As4 B3 Bi2 Ga3 in P3m1, no. 156 was studied in HSEsol, where its theoretical E_gap equals 0.00 eV.
PdSnSe4 in P21/c was studied in rev-vdW-DF2 (remark: doubtful: it relaxed to a cell whose proportions differ from the given one's by over 8%), where its compression modulus equals 58 GPa.
Within PET-OMAD-S (machine-learned potential), LiBa2CuAs2 in P-6m2 is found to have a second-order elastic constant C44 of 30.47 GPa, an isotropic Poisson ratio (VRH) of 0.231, a polycrystalline longitudinal sound velocity of 3.953 km/s, an aggregate shear-wave velocity VS of 2.338 km/s and a Debye temperature from elastic constants of 263.0 K.
O6 P1 Sb1 Zn2 in Cmcm, no. 63 was studied in r²SCAN, where its cell volume per atom equals 12.2 A^3/atom.
Ti2Ni4AlGa in P4/mmm was studied in PET-OMat-S (machine-learned potential), where its E_form equals -0.45 eV/atom.
Within r2SCAN+rVV10, Se6 Ti5 in R-3m, no. 166 is found to have a cell volume per atom of 19.1 A^3/atom.
I1 Li6 O5 P1 in F-43m, no. 216 was studied in BEEF-vdW, where its median optical excitation energy equals 9.021 eV.
Within r2SCAN+D3(BJ), Bi8 Te3 in R-3m, no. 166 (under uniaxial strain of -3% in the [0001] direction) is found to have a lattice constant a of 4.516 Å, a lattice parameter c of 64.60 Å, a D_calc of 8.971 g/cm^3, a mean nearest-neighbour (NN) spacing of 3.085 Å, a shortest bond length from Te to its first coordination sphere of 3.084 Å and a longest Te bond length in the first coordination shell of 3.251 Å.
Within r²SCAN, Hg1 Pb5 Se3 Te3 in P3m1, no. 156 is found to have an E_form of -0.48 eV/atom.
Within LDA, Zr3Se2Te4 in P-3m1 (-2.25% biaxial strain in the (0001) plane, other dimensions held) is found to have a mean density of states in a window of roughly ±0.2 eV centred on EF of 0.316 states/eV per atom, an elastic strain energy of 9.827 meV per atom and an average in-plane stress (tensile positive) of -2.798 GPa.
Within PET-OMat-S (machine-learned potential), Co4 Fe1 Pd1 in P3m1, no. 156 is found to have a compression modulus of 137 GPa.
monoclinic WO3 in P21/c (+3% shear strain between [010] and [001]) was studied in PBEsol, where its reciprocal of the direction-averaged inverse hole effective mass equals 1.752 m_0, its elastic strain energy equals 2.068 meV per atom and its shearing stress (τ) equals 1.656 GPa.
Within HSE06, Nb1 O6 Rb2 Ta1 in Imm2, no. 44 is found to have a D_calc of 6.643 g/cm^3, a mean nearest-neighbour (NN) spacing of 2.079 Å, a lattice constant a of 5.809 Å, a lattice constant b of 7.967 Å, a lattice parameter c of 5.842 Å and a Rb-site bond length averaged over the 12 nearest neighbours of 2.883 Å.
When WB (I41/amd) is measured, the volume is 10.27 Å³/atom (diffraction). Within r2SCAN+rVV10, alpha-tungsten monoboride is found to have a cell volume per atom of 10.3 A^3/atom.
Within HSE06, Ge1 Re8 in I4/mmm, no. 139 is found to have a theoretical E_gap of 0.00 eV.
C4H10N2O2 in Pnma, no. 62 (biaxially strained by -0.8% in the (100) plane) was studied in HSE06+D3, where its conduction-band effective mass equals 2.07 m_0.
Within PBEsol, Cr2 Hf1 N5 Ti2 in R3m, no. 160 (biaxially strained by +2.4% in the (0001) plane) is found to have a cell volume per atom of 9.7 A^3/atom.
Ba2 Pb1 Ru1 S6 in P4/mmm, no. 123 (at 1 GPa) was studied in HSE06, where its total magnetic moment per atom equals 0.31 μB per atom.
In the lab, unstrained In6S7 (P21/m) shows a band gap of 0.64 eV (single crystal, electrical conductivity and Hall coefficient against temperature). Within M08-SO, hexaindium heptasulfide in P2_1/m, no. 11 (biaxially strained by +1.5% in the (001) plane) (remark: doubtful: the step to a band edge, which was taken from another method's bands, may not hold here) is found to have a theoretical minimum direct band gap of 2.775 eV.
PdZnIn4 in P4/mmm was studied in PBEsol, where its lattice constant a equals 4.524 Å, its lattice parameter c equals 6.452 Å, its D_calc equals 7.936 g/cm^3 and its mean nearest-neighbour (NN) spacing equals 2.765 Å.
Fe1 Ir4 Sn1 Zn2 in P4/mmm, no. 123 was studied in LDA, where its cell volume per atom equals 13.8 A^3/atom.
Within MACE-MPA-0+D3(BJ) (machine-learned potential), lanthanum orthoarsenate in I4_1/amd, no. 141 ((001)-plane biaxial strain: -3%, cell clamped out of plane) is found to have an elastic strain energy of 23.30 meV per atom and an average in-plane stress (tensile positive) of -9.021 GPa.
Ca1 Hg2 Mg1 S7 Zn3 in Cm, no. 8 (at 1.5 GPa) was studied in HSE06, where its lattice constant a equals 29.10 Å, its lattice constant b equals 3.994 Å, its lattice parameter c equals 5.593 Å, its D_calc equals 4.611 g/cm^3, its mean nearest-neighbour (NN) spacing equals 2.393 Å and its shortest bond length from S to its first coordination sphere equals 2.314 Å.
Co1 Pd6 Ta1 in P-6m2, no. 187 was studied in PET-OMat-S (machine-learned potential), where its cell volume per atom equals 15.0 A^3/atom.